Simulation summary

We ran MACE-MPA-0 (machine-learned potential) on InGa₂AsSb₂ (space group No. 156) and found that its volume is 30.0 Å³ per atom. When A15 Mo3Ga (space group Pm-3n) (+1.5% uniaxial strain along [001]) is calculated with PET-OMat-S (machine-learned potential), the volume is 15.4 Å³ per atom. In experiments on unstrained Mo3Ga (Pm-3n), the volume is 15.05 Å³/atom (2 K, diffraction). We ran DFT-PBEsol on ordered ZnS₀.₅Se₀.₅ (space group No. 156) (+1.6% isotropic strain within the (0001) plane) and found that its volume is 21.3 Å³ per atom. When Pt₃NiSi₄ (space group No. 146) is calculated with DFT-PBEsol, the volume is 13.9 Å³ per atom. When Sn₃Ge₂Si (space group No. 8) (uniaxially strained by -1.2% along [100]) is calculated with DFT-PBEsol, the volume is 27.7 Å³ per atom. When PbSi4C4Sn (space group Imm2) is calculated with MACE-MPA-0 (machine-learned potential), the volume is 14.1 Å³ per atom. We ran DFT-PBE on ScInO₃ (space group No. 155) (+2% isotropic strain within the (0001) plane) and found that its volume is 12.9 Å³ per atom. We ran PBE+D3(BJ) on ε-indium monoselenide (-1% isotropic strain within the (0001) plane) and found that its volume is 28.7 Å³ per atom. When zinc-blende mercuric selenide (-0.75% isotropic strain within the (001) plane) is calculated with DFT-PBEsol, the volume is 28.9 Å³ per atom. Experiment gives unstrained HgSe (F-43m) a volume of 28.15 Å³/atom (diffraction). We ran revPBE on YSc₂InN₄ (space group No. 99) (7.5 GPa) and found that its volume is 12.4 Å³ per atom. When BiTiO₃ (space group No. 160) is calculated with DFT-PBE, the volume is 12.9 Å³ per atom. When Mn₂YNbO₆ (space group No. 9) is calculated with MACE-MPA-0 (machine-learned potential), the volume is 14.2 Å³ per atom. We ran DFT-PBE on ordered Na₀.₅Li₀.₅NbO₃ (space group No. 155) and found that its volume is 11.6 Å³ per atom. We ran DFT-PBEsol on ordered Ga₀.₂₅Al₀.₇₅As₀.₇₅Sb₀.₂₅ (space group No. 46) and found that its volume is 24.4 Å³ per atom. We ran DFT-PBEsol on La₂FeAlO₆ (space group No. 148) (uniaxially strained by -1.2% along [11̄00]) (remark: doubtful: the run may have ended in a false, metastable or unconverged electronic or spin state) and found that its volume is 10.8 Å³ per atom. We ran SCAN on RbPbI2Br (space group P4/mmm) (at 1 GPa) and found that its volume is 44.7 Å³ per atom.